Simulation summary

hexagonal BaAgBi (P63/mmc) was studied in PBEsol, where its single-crystal elastic constant C44 equals 23.29 GPa, its VRH Poisson's ratio equals 0.241, its longitudinal sound speed in the polycrystalline material equals 3.038 km/s, its transverse sound velocity vt of the polycrystalline aggregate equals 1.775 km/s and its Debye temperature from elastic constants equals 184.6 K. Measurements on BaAgBi (P63/mmc) find a Debye temperature of 173 K (single crystal, calorimetric, low-temperature Cp/T fit with T^3 and T^5 terms).

hexagonal LaAg2 (P6/mmm) was studied in PET-OMat-S (machine-learned potential), where its single-crystal elastic constant C44 equals 16.35 GPa, its VRH Poisson's ratio equals 0.373, its longitudinal sound speed in the polycrystalline material equals 2.940 km/s, its transverse sound velocity vt of the polycrystalline aggregate equals 1.321 km/s and its Debye temperature from elastic constants equals 151.9 K.

trigonal Be2YNbSiGe (P-3m1) (2/2 SL) was studied in PET-OMAD-S (machine-learned potential), where its single-crystal elastic constant C44 equals 118.1 GPa.

CoNiCu2Al4 (P4/mmm) (1 + 1 superlattice) was studied in PET-OMat-S (machine-learned potential), where its single-crystal elastic constant C44 equals 106.3 GPa, its VRH Poisson's ratio equals 0.311, its longitudinal sound speed in the polycrystalline material equals 6.086 km/s, its transverse sound velocity vt of the polycrystalline aggregate equals 3.186 km/s and its Debye temperature from elastic constants equals 457.2 K.

Within SevenNet-0 (machine-learned potential), hexagonal Mg2ZnCuO4 (P-6m2) (1/1 SL) is found to have a single-crystal elastic constant C44 of 70.39 GPa and a VRH Poisson's ratio of 0.384.

tetragonal ThNCl (thorium nitride chloride) (P4/nmm) was studied in PBEsol, where its single-crystal elastic constant C44 equals 32.00 GPa, its VRH Poisson's ratio equals 0.287, its longitudinal sound speed in the polycrystalline material equals 4.342 km/s, its transverse sound velocity vt of the polycrystalline aggregate equals 2.374 km/s and its Debye temperature from elastic constants equals 296.4 K.

Within PET-MAD-S 1.6 (machine-learned potential), rhombohedral Y2CF (R-3m) is found to have a single-crystal elastic constant C44 of 53.18 GPa and a max. Γ phonon freq. (computed cell) of 438.0 1/cm.

Within PET-OMat-S (machine-learned potential), tetragonal Pb2Sn2TeSSe2 (P4/mmm) (1/1 SL) is found to have a single-crystal elastic constant C44 of 11.84 GPa, a VRH Poisson's ratio of 0.296, a longitudinal sound speed in the polycrystalline material of 3.324 km/s, a transverse sound velocity vt of the polycrystalline aggregate of 1.789 km/s and a Debye temperature from elastic constants of 192.2 K.

Within PET-OMat-S (machine-learned potential), TiNbC (P3m1) is found to have a single-crystal elastic constant C44 of 33.36 GPa, a max. Γ phonon freq. (computed cell) of 601.0 1/cm, a VRH Poisson's ratio of 0.343, a longitudinal sound speed in the polycrystalline material of 6.309 km/s, a transverse sound velocity vt of the polycrystalline aggregate of 3.084 km/s and a Debye temperature from elastic constants of 430.4 K.

CdZn3SeSTe2 (P3m1) (1 + 1 superlattice) was studied in PET-OMat-S+D3(BJ) (machine-learned potential), where its single-crystal elastic constant C44 equals 13.54 GPa, its max. Γ phonon freq. (computed cell) equals 287.2 1/cm, its VRH Poisson's ratio equals 0.351, its longitudinal sound speed in the polycrystalline material equals 3.683 km/s, its transverse sound velocity vt of the polycrystalline aggregate equals 1.762 km/s and its Debye temperature from elastic constants equals 199.1 K.

tetragonal Fe2PtNi (P4/mmm) was studied in EAM (force field), where its single-crystal elastic constant C44 equals 85.29 GPa, its max. Γ phonon freq. (computed cell) equals 274.8 1/cm, its VRH Poisson's ratio equals 0.388, its longitudinal sound speed in the polycrystalline material equals 4.211 km/s, its transverse sound velocity vt of the polycrystalline aggregate equals 1.800 km/s and its Debye temperature from elastic constants equals 266.5 K.

AgPtCuAl (P4/mmm) (1 + 1 superlattice) was studied in PET-OMAD-S (machine-learned potential), where its single-crystal elastic constant C44 equals 70.06 GPa, its VRH Poisson's ratio equals 0.329, its longitudinal sound speed in the polycrystalline material equals 4.393 km/s, its transverse sound velocity vt of the polycrystalline aggregate equals 2.217 km/s and its Debye temperature from elastic constants equals 305.3 K.